At the r2SCAN+D4 level, trigonal (SCl3)(SO3Cl) in P3m1 shows a density of 1.97 g/cm³.
According to r2SCAN+rVV10, rhombohedral Rb2Be2O3 in R-3c has a magnetic moment of 0.0 μB/atom.
At the r2SCAN level, rhombohedral CuFe3O6 in R32 shows a volume of 10 Å³/atom.
According to PBE, La4MgZn5 in P4/m has a magnetic moment of 0.0 μB/atom.
At the HSE06 level, rhombohedral BaHgO2 in R-3m shows a theoretical band gap of 4.0 eV.
According to HSE06, tetragonal BaMgCdAs2 in I-4m2 has a theoretical band gap of 0.9 eV.
At the r2SCAN level, monoclinic Co5Al3O12 in Pc shows a density of 5.56 g/cm³, an energy above competing phases of 12 meV/atom and a cohesive energy of 5.48 eV/atom.
According to r2SCAN+U, rhombohedral NiPtO3 in R3c has a largest altermagnetic splitting of 0.22 eV, a mean altermagnetic splitting of 0.033 eV and a lead of the best altermagnetic order over the best other of 6.2 meV per magnetic atom.
At the r2SCAN+rVV10 level, tetragonal MnCu in P4/nmm shows a magnetic moment of 0.0 μB/atom.
According to r2SCAN+U, rhombohedral LiMn2AsO6 in R3 has a lead of parallel spins over the best other order of -1 meV per magnetic atom.
According to HSE06, monoclinic sulfur(II) bromide (SBr2) in Cc has a theoretical least direct gap of 2.09 eV.
At the PBE level, monoclinic dipotassium tetrachlorozincate (K2ZnCl4) in P21 shows a magnetic moment of 0.0 μB/atom.
At the PBE level, K2LiAlF6 in R-3m shows a magnetic moment of 0.0 μB/atom.
Experimentally, SmAg2In (Fm-3m) has a volume of 21.45 Å³/atom (diffraction). According to r2SCAN, SmAg2In in Fm-3m has a volume of 22 Å³/atom.
At the r2SCAN level, LaRuRhP2 in P4/nmm shows a density of 7.52 g/cm³, an energy above competing phases of 35 meV/atom, a cohesive energy of 5.65 eV/atom and a states at Fermi level of 0.53 per eV per atom.
At the PBE level, orthorhombic RbY2H7 in Cmmm shows a formation energy of -0.4 eV/atom.
According to PBE, hexagonal TmOs2 in P63/mmc (remark: 4f moments left out) has a magnetic moment of 0.0 μB/atom.
According to HSE06, rhombohedral Cs6SbAs in R-3m has a theoretical least direct gap of 1.74 eV.
According to r2SCAN+rVV10, RbCuFeS2 in I-4m2 has a density of 4.39 g/cm³, an energy above competing phases of 47 meV/atom and a cohesive energy of 4.00 eV/atom.
In the lab, Cs2WS4 (Pnma) shows a volume of 33.20 Å³/atom (170 K, diffraction). At the r2SCAN+rVV10 level, Cs2WS4 in Pmn21 shows a volume of 34 Å³/atom.
At the r2SCAN+rVV10 level, monoclinic Tl4TeO5 in P21 shows a theoretical band gap of 2.0 eV.
According to PBE, spinel CuCr2Te4 has a volume of 25 Å³/atom.
According to HSE06, tetragonal beryllium monoxide (BeO) in P42/mnm has a magnetic moment of 0.0 μB/atom.
According to r2SCAN, Ba2CoGe2O7 in P-421m has a density of 5.02 g/cm³, an energy above competing phases of 3 meV/atom and a cohesive energy of 5.32 eV/atom.